DFT results

PBEsol run on ordered Mg₀.₅Zn₀.₅Te (P4̄m2, #115), -1.5% biaxial strain in the (001) plane finished: a-axis lattice constant = 4.332 angstrom, cell length c = 6.427 angstrom, D_calc = 4.749 g/cm^3, average distance from each atom to its closest neighbor = 2.667 angstrom, minimum first-shell distance around Mg = 2.760 angstrom, distance from magnesium to the furthest atom in its first coordination sphere = 2.760 angstrom
PBEsol run on Sc₂InN₃ (I4/mmm, #139), +1.5% biaxial strain in the (001) plane finished: a-axis lattice constant = 3.250 angstrom, cell length c = 13.54 angstrom, D_calc = 5.731 g/cm^3, average distance from each atom to its closest neighbor = 2.213 angstrom, minimum first-shell distance around N = 2.178 angstrom, distance from nitrogen to the furthest atom in its first coordination sphere = 2.321 angstrom
PBEsol run on tetragonal PdO (P42/mmc), at 15 GPa finished: a-axis lattice constant = 2.923 angstrom, cell length c = 5.347 angstrom, D_calc = 8.900 g/cm^3, average distance from each atom to its closest neighbor = 1.981 angstrom, minimum first-shell distance around O = 1.981 angstrom, distance from oxygen to the furthest atom in its first coordination sphere = 1.981 angstrom; vs lab value: PdO (tetragonal, P42/mmc) at ambient pressure: a = 3.036, c = 5.34 Å, density = 8.22 g/cm³
r2SCAN run on B₂NP (P4̄m2, #115) finished: a-axis lattice constant = 2.904 angstrom, cell length c = 8.164 angstrom, D_calc = 3.213 g/cm^3, average distance from each atom to its closest neighbor = 1.751 angstrom, minimum first-shell distance around B = 1.675 angstrom, distance from boron to the furthest atom in its first coordination sphere = 1.888 angstrom
PBEsol run on antifluorite Be₂C, at 15 GPa finished: a-axis lattice constant = 4.218 angstrom, D_calc = 2.658 g/cm^3, average distance from each atom to its closest neighbor = 1.826 angstrom, minimum first-shell distance around Be = 1.826 angstrom, distance from beryllium to the furthest atom in its first coordination sphere = 1.826 angstrom, volume strain εV = -6.264 %; vs lab value: Be2C (Fm-3m) at ambient pressure: a = 4.33 Å (diffraction), density = 2.44 g/cm³ (ceramic, true specific gravity)
PBEsol run on zincblende CdSe finished: a-axis lattice constant = 6.090 angstrom, D_calc = 5.627 g/cm^3, average distance from each atom to its closest neighbor = 2.637 angstrom, mean bond length at the Cd site for 4-fold coordination = 2.637 angstrom; vs lab value: a = 6.052 Å (zincblende, 300 K), density = 5.74 g/cm³ (zincblende, 300 K)
r2SCAN run on HfMoCN (P3m1, #156) finished: a-axis lattice constant = 2.991 angstrom, cell length c = 5.760 angstrom, D_calc = 11.18 g/cm^3, average distance from each atom to its closest neighbor = 2.212 angstrom
PBEsol run on BN (F4̄3m, #216) finished: a-axis lattice constant = 3.608 angstrom, D_calc = 3.511 g/cm^3, average distance from each atom to its closest neighbor = 1.562 angstrom, mean bond length at the N site for 4-fold coordination = 1.562 angstrom; vs lab value: a = 3.615 Å (cubic (fcc)), density = 3.48 g/cm³ (cubic, theoretical full density)